Simulation summary

Task: estimate the PBEsol result for MoAs$_{2}$ (space group Fd$\bar{3}$m) (remark: without LO-TO splitting).
Answer: highest zone-center phonon 337 cm-1

Q: What does WC give for MgNi2Sb (space group Fm-3m) (remark: doubtful: the pseudopotential, basis or grid may have caused an error; without LO-TO splitting)?
A: The highest zone-center phonon is 305 cm-1.

Measurements on unstrained Si3N4 (P63/m) find a highest zone-centre phonon of 1047 cm⁻¹ (Raman).
Q: What does PBEsol give for beta-Si$_{3}$N$_{4}$ (space group P6$_{3}$/m) (+1.12% shear strain between [0001] and [11-20]) (remark: without LO-TO splitting)?
A: The highest zone-center phonon is 1040 cm-1.

Task: estimate the HISS result for Pt$_{2}$AgAu (space group P2/m) (remark: without LO-TO splitting).
Answer: highest zone-center phonon 203 cm-1

Q: What does SevenNet-0 (machine-learned potential) give for LiAuAs$_{2}$ (space group C2/m) (remark: without LO-TO splitting)?
A: The highest zone-center phonon is 301 cm-1.

Q: What does PBEsol give for ordered Sc$_{0.5}$Al$_{0.5}$N (space group P3m1) (at 10 GPa) (remark: without LO-TO splitting)?
A: The highest zone-center phonon is 718 cm-1.

Q: What does HSE06 give for AuAgCu (space group Imm2) (remark: without LO-TO splitting)?
A: The highest zone-center phonon is 159 cm-1.

Task: estimate the vdW-DF2 result for ordered GaTe$_{0.25}$S$_{0.75}$ (space group P3m1) (-1.5% biaxial strain in the (0001) plane) (remark: without LO-TO splitting).
Answer: highest zone-center phonon 308 cm-1

Q: What does PBEsol give for LiAuP$_{2}$ (space group Cm) (remark: without LO-TO splitting)?
A: The highest zone-center phonon is 487 cm-1.

Q: What does r2SCAN give for Zn$_{5}$Al$_{2}$S$_{8}$ (space group I$\bar{4}$m2) (remark: without LO-TO splitting)?
A: The highest zone-center phonon is 485 cm-1.

Task: estimate the PET-OMat-S (machine-learned potential) result for Nb3Rh (space group Pm-3n) (remark: without LO-TO splitting).
Answer: highest zone-center phonon 293 cm-1

Task: estimate the r2SCAN result for Ca2AgCuAs2 (space group P-6m2) (on the lattice of Sr2AgCuAs2) (remark: without LO-TO splitting).
Answer: highest zone-center phonon 204 cm-1

Task: estimate the PBEsol result for LaCu$_{2}$Ag$_{3}$ (space group P6/mmm) (remark: without LO-TO splitting).
Answer: highest zone-center phonon 240 cm-1

Q: What does SG4 give for LiRhF$_{4}$ (space group Cmmm) (+2.4% uniaxial strain along [010]) (remark: without LO-TO splitting)?
A: The highest zone-center phonon is 557 cm-1.

Task: estimate the MACE-MPA-0 (machine-learned potential) result for SrO3 (space group Aea2) (remark: doubtful: it relaxed to a cell whose proportions differ from the given one's by over 8%; without LO-TO splitting).
Answer: highest zone-center phonon 863 cm-1

Q: What does r2SCAN give for InB$_{3}$N$_{4}$ (space group Cm) (remark: without LO-TO splitting)?
A: The highest zone-center phonon is 1230 cm-1.